DFT results

## CaHg2Cd2O4(OH)F (C2/m)
r²SCAN+rVV10 results
density: 7.45 g/cm³
energy above competing phases: 33 meV/atom
cohesive energy: 3.51 eV/atom

## CoIr2Al3 (P4/mmm)
r2SCAN results
shear modulus: 138 GPa
Young's modulus: 344 GPa

## SiO2 (No. 12)
HSE06 results
calculated least direct gap: 7.15 eV
experiment: SiO2 (P42/mnm): optical gap 8.75 eV (single crystal, 290 K, optical absorption threshold)

## K6Mo2O9 (No. 225)
r2SCAN results
shear modulus: 12 GPa
Young's modulus: 32 GPa

## ZrRu3C (No. 221)
r2SCAN results
magnetic moment: 0.00 μB/atom

## MgPdWO6 (P312)
r2SCAN results
formation energy: -1.81 eV/atom

## MgPdTeO6 (0001) (No. 149)
r2SCAN results
remark: may be polar
surface energy: 1.45 J/m2

## Ga5Al3TiO14 (01-1) (No. 1)
PBEsol results
surface energy: 1.30 J/m2

## YBO3 (No. 167)
HSE06 results
formation energy: -3.24 eV/atom

## rock-salt ZnO (No. 225)
r²SCANh results
calculated least direct gap: 3.92 eV
density: 7.01 g/cm³
energy above competing phases: 100 meV/atom
experiment: density 6.91 g/cm³ (rock salt); ZnO (P63mc): band gap 3.4 eV

## Zr12C8S5 (No. 160)
r2SCAN results
volume: 15.4 Å³/atom

## Te2S3O13 (No. 5)
r²SCAN+rVV10 results
volume: 14.4 Å³/atom

## KLaGeO4 (Pnma)
r²SCAN+rVV10 results
magnetic moment: 0.00 μB/atom

## ZrO(OH)2 (No. 14)
r2SCAN results
shear modulus: 53 GPa
Young's modulus: 131 GPa

## rhombohedral GeSe
vdW-DF-cx results
volume: 22.3 Å³/atom
experiment: GeSe (Pnma): volume 22.57 Å³/atom (diffraction)

## CuAu7 (112) (No. 139)
r2SCAN results
work function: 4.99 eV